Simulation summary

full-Heusler TiMn₂Si | BLYP | net moment: 0.5 μB per atom
SnS in Pnma, +1.2% [001] uniaxial strain | HSE | theoretical band gap: 0.9 eV [measured: unstrained SnS (orthorhombic, Pnma): band gap = 1.1 eV (approximate)]
PtPdCuSn in I4̄m2 | HSE | lowest optical phonon at the zone centre (negative if imaginary): 77.31 cm⁻¹
CsRbLiRhBr6 in P3m1, -1.5% biaxial strain in the (11-20) plane | GGA-PBEsol | energy relative to the unstrained cell: 1.148 meV/atom | mean in-plane stress, positive in tension: -0.423 GPa
Ba₂Bi₂O₂Se₃ in C2/m | GGA-PBEsol | static permittivity: 36
Mo₂TaW₂N₅ in P3m1 | MACE-MPA-0 (machine-learned potential) | lowest optical phonon at the zone centre (negative if imaginary): 71.96 cm⁻¹
Cd₂Hg₂ZnSe₅ in Cm, under biaxial strain of +1.5% in the (001) plane | GGA-PBEsol | volume: 27 Å³ per atom
Na₄Be₄AsP₃ in I4mm, under an applied pressure of 6 GPa | GW (G0W0@r2SCAN) | theoretical band gap: 2.5 eV
Cu2CdSiS4 in I-42m | HSE | theoretical band gap: 2.2 eV [measured: Cu2CdSiS4 (orthorhombic, Pmn21): band gap = 2.45 eV]
Cs₂K₂Cd₄AsP₃ in Cm, under an applied pressure of 0.5 GPa | DFT-LDA | theoretical band gap: 0.0 eV
Sr₂GaNbO₆ in I4/m | r²SCAN | lowest optical phonon at the zone centre (negative if imaginary): 15.06 cm⁻¹
AlGa₃Se₄F₄ in P3m1 | PET-MAD-S 1.6+D3(BJ) (machine-learned potential) | energy of formation: -1.7 eV per atom
NiCoS₂ in P4̄m2 | SCAN+rVV10 | net moment: 0.0 μB per atom
AuSn₂ in Pnnm, under biaxial strain of +3% in the (010) plane | GGA-PBEsol | lowest optical phonon at the zone centre (negative if imaginary): 40.95 cm⁻¹
chalcopyrite MgSiN2 in I-42d, +4.5% uniaxial strain along [110], other dimensions held | r²SCAN | theoretical smallest direct gap: 4.233 eV [measured: MgSiN2 (Pna21): smallest direct gap = 6.35 eV (film, optical transmittance)]
Hf₂ZrN in Immm | r2SCAN+SOC | density of states within about 0.2 eV of the Fermi level: 0.540 states/eV per atom | mean Fermi velocity: 3.383 10⁵ m/s
ordered Sc₀.₅In₀.₅N in R3̄m | GGA-PBEsol | hole mass (harmonic mean over directions): 0.408 m_e | shear modulus (Hill average): 110.3 GPa | Young's modulus (Hill average): 278.5 GPa | elastic constant C11: 385.3 GPa | elastic constant C12: 113.7 GPa
In₃GaAlN₅ in R3m | r²SCAN | lowest optical phonon at the zone centre (negative if imaginary): 57.17 cm⁻¹
hexagonal InGaO3 in P63/mmc, +2.25% shear strain between [0001] and [11-20] | HSE06+BSE | refractive index at 589 nm with excitons: 2.113
Si₂CSn in Fmm2, under biaxial strain of +3.6% in the (001) plane | r²SCAN | lattice constant a: 3.809 Å | lattice constant b: 9.273 Å | lattice constant c: 8.864 Å | density: 3.964 g/cm³ | mean distance to the nearest neighbour: 2.023 Å | shortest distance from Si to its first shell of neighbours: 1.942 Å
Zr2SiAsTe2 in P-4m2, +2.25% biaxial strain in the (001) plane, other dimensions held | r2SCAN+D3(BJ) | theoretical band gap: 0.0 eV
ordered In₀.₅Ga₀.₅N in P4̄m2, +2% biaxial strain parallel to (100), zero out-of-plane strain | SCAN0 | theoretical smallest direct gap: 1.940 eV [measured: In0.5Ga0.5N (alloy, wurtzite, P63mc): band gap = 1.75 eV (film, 295 K, optical absorption)]
CuInGe₂O₆ in R3 | HISS | volume: 10 Å³ per atom
w-BN in P63mc, -4.5% uniaxial strain along [11-20], other dimensions held | r²SCAN | energy relative to the unstrained cell: 40.78 meV/atom | uniaxial stress, positive in tension: -50.77 GPa
BaAuGa₂Si in I4mm | GGA-PBEsol | lowest optical phonon at the zone centre (negative if imaginary): 83.65 cm⁻¹ | resistivity from phonons at 300 K (in the basal plane): 24.76 μΩ cm | resistivity from phonons at 300 K (along c): 44.71 μΩ cm | electron-phonon coupling constant λ: 0.522 | electrons' mean free path at 300 K: 6.757 nm
Ta₆O in C2/m, under an applied pressure of 10 GPa | r²SCAN | volume: 16 Å³ per atom
V3Zn6Al2Ga in C2/m, at 2 GPa | r²SCAN | longest distance from Ga to its first shell of neighbours: 2.700 Å | change in volume: -1.443 %
LaGaAl in P63/mmc | r²SCAN (remark: without LO-TO splitting) | top optical phonon: 333 cm⁻¹
Ta₃Ti₅ in P4/mmm | GGA-PBEsol (remark: doubtful: it relaxed to a cell whose proportions differ from the given one's by over 8%) | density of states within about 0.2 eV of the Fermi level: 1.954 states/eV per atom
Pd₃Zn in Pm3̄m, under biaxial strain of +0.75% in the (001) plane | GGA-PBEsol | density of states within about 0.2 eV of the Fermi level: 1.022 states/eV per atom | mean Fermi velocity: 3.606 10⁵ m/s | energy relative to the unstrained cell: 0.586 meV/atom | mean in-plane stress, positive in tension: 0.781 GPa
Y₂NiAg in Amm2 | r²SCAN | volume: 22 Å³ per atom
NbAs in P4/nmm | r²SCAN | resistivity times mean free path, ρλ (in the basal plane): 14.05 10⁻¹⁶ Ω m² | resistivity times mean free path, ρλ (along c): 33.86 10⁻¹⁶ Ω m²